Simulation summary

MACE-MPA-0 (machine-learned potential) run on Mg2YNbO6 in Cc (remark: without LO-TO splitting) finished: highest optical phonon frequency at Γ = 747 cm⁻¹
rev-vdW-DF2 run on AgPO3 in R3m (remark: without LO-TO splitting) finished: highest optical phonon frequency at Γ = 1167 cm⁻¹
rev-vdW-DF2 run on B1 PbTe (remark: without LO-TO splitting) finished: highest optical phonon frequency at Γ = 39 cm⁻¹; vs experimental value: highest zone-centre phonon = 31.7 cm⁻¹ (a transverse optical mode, at 300 K)
PBE run on Ge5Si in P3m1 (remark: without LO-TO splitting) finished: highest optical phonon frequency at Γ = 372 cm⁻¹
PBEsol run on ZrPI, sheet (remark: without LO-TO splitting) finished: highest optical phonon frequency at Γ = 323 cm⁻¹
PBEsol run on OsMnCoSi in F-43m (remark: without LO-TO splitting) finished: highest optical phonon frequency at Γ = 312 cm⁻¹
r2SCAN run on AgCu2Sb in F-43m, pressurized to 6 GPa (remark: without LO-TO splitting) finished: highest optical phonon frequency at Γ = 140 cm⁻¹
PBEsol run on AgYSe2 in P3m1 (remark: without LO-TO splitting) finished: highest optical phonon frequency at Γ = 213 cm⁻¹
PBE run on α-Ti in P63/mmc, biaxially strained by -2.4% in the (0001) plane, cell otherwise fixed (remark: without LO-TO splitting) finished: highest optical phonon frequency at Γ = 202 cm⁻¹
PBEsol run on TiNbAlC in P-6m2, +2% uniaxial strain along [0001] (remark: without LO-TO splitting) finished: highest optical phonon frequency at Γ = 658 cm⁻¹
PBE run on CoNiAs2 in P-3m1, uniaxial [11-20] strain of -0.8% (remark: without LO-TO splitting) finished: highest optical phonon frequency at Γ = 284 cm⁻¹
MACE-MPA-0 (machine-learned potential) run on Zr4Pt3NiGe4 in R3m (remark: without LO-TO splitting) finished: highest optical phonon frequency at Γ = 240 cm⁻¹
PET-MAD-S 1.6 (machine-learned potential) run on AlBN2 in R3m, +1% biaxial strain parallel to (0001) (remark: without LO-TO splitting) finished: highest optical phonon frequency at Γ = 1047 cm⁻¹
PET-MAD-S 1.6 (machine-learned potential) run on In2Al4N5P in P3m1 (remark: without LO-TO splitting) finished: highest optical phonon frequency at Γ = 814 cm⁻¹
r2SCAN run on wurtzite BP in P63mc, pressurized to 5 GPa (remark: without LO-TO splitting) finished: highest optical phonon frequency at Γ = 838 cm⁻¹; vs experimental value: BP (zinc blende, F-43m) at ambient pressure: highest zone-centre phonon = 794 cm⁻¹ (300 K, Raman scattering)
PET-OMAD-S (machine-learned potential) run on Y6InAlN8 in C2/m, uniaxial [100] strain of +1.5% (remark: without LO-TO splitting) finished: highest optical phonon frequency at Γ = 596 cm⁻¹
r2SCAN run on SnTe2, two-dimensional crystal (remark: without LO-TO splitting) finished: highest optical phonon frequency at Γ = 198 cm⁻¹
PBEsol run on ScNbO4 in Cmmm (remark: without LO-TO splitting) finished: highest optical phonon frequency at Γ = 795 cm⁻¹
PET-OMat-S (machine-learned potential) run on Cu2OS in R-3m (remark: without LO-TO splitting) finished: highest optical phonon frequency at Γ = 312 cm⁻¹
PET-OMat-S+D3(BJ) (machine-learned potential) run on CdHgSTe in P3m1 (remark: without LO-TO splitting) finished: highest optical phonon frequency at Γ = 257 cm⁻¹
PBEsol run on HfMoO5 in C2/m, -2.4% uniaxial strain along [100], other dimensions held (remark: without LO-TO splitting) finished: highest optical phonon frequency at Γ = 971 cm⁻¹
PET-OMat-S (machine-learned potential) run on cubic SrZrO3 in Pm-3m, pressurized to 5 GPa (remark: without LO-TO splitting) finished: highest optical phonon frequency at Γ = 580 cm⁻¹
r²SCAN+rVV10 run on WMoTe4 in P-6m2 (remark: without LO-TO splitting) finished: highest optical phonon frequency at Γ = 292 cm⁻¹
PET-OMAD-S (machine-learned potential) run on MoP in P-6m2, -3% biaxial strain in the (10-10) plane, other dimensions held (remark: without LO-TO splitting) finished: highest optical phonon frequency at Γ = 453 cm⁻¹; vs experimental value: unstrained MoP (P-6m2): highest zone-centre phonon = 409 cm⁻¹ (single crystal, Raman at room temperature)